[DD-RSH-CAM] fergusonite YNbO4 [C2/c]: theoretical E_g^dir = 6.689 eV [expt.: band gap = 4.1 eV (powder, absorption edge and luminescence excitation)]
[r2SCAN0] PbGeSTe [Cm]: theoretical E_g^dir = 1.477 eV
[HSE06] ScRbTe2 [P63/mmc]: theoretical E_g^dir = 2.308 eV
[HSE06] TaLaO4 [P2/c]: theoretical E_g^dir = 5.827 eV
[DD-RSH-CAM] TaLi3S4 [P-43m]: theoretical E_g^dir = 6.082 eV
[DD-RSH-CAM] ordered Mg0.5Hg0.5S [R-3m], -0.5% biaxial strain in the (0001) plane: theoretical E_g^dir = 3.388 eV
[DD-r2SCANH] TiCsFrCl6 [F-43m]: theoretical E_g^dir = 5.337 eV
[HSE06] rock-salt CaO, +4.5% shear strain between [110] and [001]: theoretical E_g^dir = 5.592 eV [expt.: unstrained CaO (NaCl structure, Fm-3m): smallest direct gap = 6.88 eV (2 K, at X)]
[DD-PBE0] ordered NaMgP0.5As0.5 [P4mm]: theoretical E_g^dir = 2.093 eV
[HSE06+D3(BJ)] Y2MgSe4 [R-3m]: theoretical E_g^dir = 2.655 eV
[N12-SX] CdBeO2 [I-42d], at 3 GPa: theoretical E_g^dir = 3.169 eV
[HISS+SOC] AuCuHgGeS4 [I-4], on the lattice of AuCuHgSiS4: theoretical E_g^dir = 1.293 eV
[HSE06] In2BN2P [Imm2]: theoretical E_g^dir = 0.786 eV
[PBEsol] Y2SSe2 [Immm], -1.5% biaxial strain in the (100) plane: theoretical E_g^dir = 1.394 eV
[r2SCAN+D4] BeTe [P42/mnm], +1% uniaxial strain along [110]: theoretical E_g^dir = 2.545 eV [expt.: unstrained BeTe (zinc blende, F-43m): smallest direct gap = 4.1 eV (300 K, optical reflection)]
[HISS] Zn2Cd2BeTe5 [R3m]: theoretical E_g^dir = 2.225 eV, hole conductivity effective mass (directional harmonic mean) = 0.318 m₀